A neutral Se vacancy in sodium selenate in Fddd, #70 (28-atom cell) was studied in HSEsol, where its computed widest gap near the Fermi level equals 3.231 eV, its computed gap between filled and empty levels equals 3.231 eV, its net spin moment of the cell equals 6 μB and its largest spin moment on one atom equals 1.296 μB. Within hybrid DFT (HSE06), a Cu dopant on a Cd site in Cd1 Hg2 S3 in P3m1, #156 (1 in 4) is found to have a computed widest gap near the Fermi level of 0.639 eV and a computed gap between filled and empty levels of 0.000 eV. Within HSE06@PBE, a Te dopant on a Se site (site 4 of 7) in ordered AlSe0.875S0.125 in P3m1, #156 (1 in 28) is found to have a computed widest gap near the Fermi level of 1.824 eV and a computed gap between filled and empty levels of 1.824 eV. Within DFT (r2SCAN), a Sb dopant on a Te site (next to 3 Mo) in ordered W0.5Mo0.5Te2 in P-6m2, #187 (1 in 16) is found to have a computed widest gap near the Fermi level of 0.734 eV and a computed gap between filled and empty levels of 0.000 eV. Ge1 O8 Si2 Sn1 in Immm, #71 was studied in LAK, where its computed widest gap near the Fermi level equals 3.694 eV and its computed gap between filled and empty levels equals 3.694 eV. Within DFT (LDA), an As dopant on a S site (next to 2 Cd and 2 Zn) in Cd1 S3 Zn2 in I-4m2, #119 (1 in 15) is found to have a computed widest gap near the Fermi level of 1.084 eV and a computed gap between filled and empty levels of 0.061 eV. Within HSE06+D3(BJ)-ATM, Si substituting for As in thortveitite-type Mg2As2O7 in C2/m (1 in 6) is found to have a computed widest gap near the Fermi level of 3.373 eV, a computed gap between filled and empty levels of 1.727 eV, a net spin moment of the cell of 1 μB and a largest spin moment on one atom of 0.384 μB. A neutral Ni vacancy (site 2 of 2) in K1 Ni1 P1 S4 in P4_2/mnm, #136 (28-atom cell) was studied in hybrid DFT (HSE06) (remark: doubtful), where its computed widest gap near the Fermi level equals 0.502 eV. ordered W0.5Mo0.5S2 in P-3m1, #164 was studied in HSE06@PBE, where its computed widest gap near the Fermi level equals 1.312 eV and its computed gap between filled and empty levels equals 1.312 eV. When W0.5Mo0.5S2 (alloy, P63/mmc) is measured, the band gap is 1.4 eV (photoluminescence at ambient conditions). Within DFT-PBE, a neutral Sc vacancy (site 1 of 3) in YSc3O6 in R3 (40-atom cell) is found to have a computed widest gap near the Fermi level of 3.912 eV and a computed gap between filled and empty levels of 0.155 eV. Within hybrid DFT (HSE06), neutral Ga on the Al site (next to 1 As and 3 Sb) in Al2 As2 Ga1 Sb1 in P3m1, #156 (24-atom cell) is found to have a computed widest gap near the Fermi level of 0.633 eV and a computed gap between filled and empty levels of 0.633 eV. A B dopant on a C site (site 5 of 5) in ordered Sn0.4Si0.6C in P3m1, #156 (1 in 15) was studied in DFT-PBE, where its computed widest gap near the Fermi level equals 1.239 eV and its computed gap between filled and empty levels equals 0.000 eV.